Cr³⁺-doped K₂NaScF₆ at 2 GPa by embedded-cluster CASCI(3,5) on r2SCAN orbitals → E(²E) 1.963 eV, ⁴T_2 vertical excitation energy 1.806 eV, Stokes shift (4T2) 0.338 eV, emitted photon energy 1.468 eV
BPSe₂S₂ (C2, #5), beryllium substitutional on boron by r2SCAN+rVV10, against HSE06's band edges → dopant acceptor level above the VBM 0.52 eV, energy separation between the deepest defect level and the nearest band edge 0.52 eV
TaSr₅KO₈ (Immm, #71) by PBEsol → volume 17.0 Å³ per atom
Ru₂Mo₄Ba₃P₆ (I4/mmm, #139) by PBE → theoretical E_g 0.00 eV
ErHS (P4/nmm, #129), (211) surface by r2SCAN → E_surf 1.22 J/m2
Cs3Cu4Se4 (P2/m), (100) surface by PBE → workfunction 2.04 eV
CaC2-type lanthanum dicarbide by r2SCAN+rVV10 → volume 16.9 Å³ per atom [experimental value: volume = 16.95 Å³/atom (diffraction)]
CdK₂SiO₄ (I-4, #82) by r2SCAN → magnetic moment 0.00 Bohr magnetons per atom
AlZnLiF₆ (P-31c, #163) by r2SCAN → magnetic moment 0.00 Bohr magnetons per atom
vacancy-ordered double perovskite cesium tellurium iodide by r2SCAN+rVV10 → D_calc 4.81 g/cm³, energy relative to competing phases -81 meV atom⁻¹, E_coh 2.37 eV atom⁻¹ [experimental value: density = 4.83 g/cm³ (K2PtCl6 type, calculated from X-ray cell, X-ray powder diffraction)]
SnLi₂S₃ (Imm2, #44) by r2SCAN+rVV10 → magnetic moment 0.00 Bohr magnetons per atom
perovskite cesium calcium hydride, element: H, temperature: 600, vacancies: 2 by PET-MAD corrected by r2SCAN, by classical dynamics → Arrhenius barrier E_act for H diffusion at a vacancy fraction of 2% on H sites, by MD with a DFT-corrected force field 0.58 eV
Cu₂Tb₂Te (P-6m2, #187) by r2SCAN → E_form -0.80 eV atom⁻¹
ZnNi₃CoLa (P-6m2, #187) by r2SCAN → D_calc 8.22 g/cm³, energy relative to competing phases 74 meV atom⁻¹, E_coh 4.21 eV atom⁻¹, Fermi-level density of states 0.62 per eV per atom
PZO (R3c, #161) by HSE06 → theoretical minimum direct band gap 4.13 eV
YTlS₂ (P6₃/mmc, #194) by HSE06 → theoretical E_g 2.05 eV
potassium orthovanadate (P2₁3, #198) by r2SCAN → volume 17.7 Å³ per atom [experimental value: K3VO4 (I-42m): volume = 17.82 Å³/atom (diffraction)]
L21 SnTiNi₂ by r2SCAN → D_calc 8.45 g/cm³, energy relative to competing phases 55 meV atom⁻¹, E_coh 4.74 eV atom⁻¹, Fermi-level density of states 0.58 per eV per atom [experimental value: density = 8.35 g/cm³ (AlCu2Mn type, powder, X-ray density)]
CrVSe2Cl2 (Pmm2) by r2SCAN+rVV10 → D_calc 4.26 g/cm³, energy relative to competing phases 53 meV atom⁻¹, E_coh 3.99 eV atom⁻¹, Fermi-level density of states 0.23 per eV per atom
RhSn (Pnma) by PBEsol → volume 18.3 Å³ per atom [experimental value: RhSn (P213): volume = 16.92 Å³/atom (diffraction)]
Ni₉S₈ (Fm-3m, #225) by r2SCAN+rVV10 → largest atom-resolved magnetic moment 1.17 μB, magnetization 0.22 T, magnitude of the spin polarisation of the Fermi-level density of states 51 %, energy change from FM to the most stable non-FM ordering 225 meV per magnetic atom
TcMg₂LiH₆ (R-3, #148) by HSE06 → theoretical E_g 3.55 eV
WSe₂ doped to 10^19.6 cm⁻³ with niobium, grown at 600 °C in 10^−3.5 bar of hydrogen with the anion chemical potential a fraction 0.3 of the way from the anion-poor to the anion-rich limit, and subsequently annealed at 425 °C by VASP (PBEsol with hybrid band edges) (remark: an upper limit) → log10 of the compensating charge density in e/cm³ 12
H-doped Al Σ11(113) grain boundary by our DFT code (PBE) → grain boundary energy (GBE) 0.123 J/m2, interface separation work (W_sep) 1.51 J/m2, segregation energy of the least strongly bound solute atom -0.284 eV, e_GB 0.302 angstrom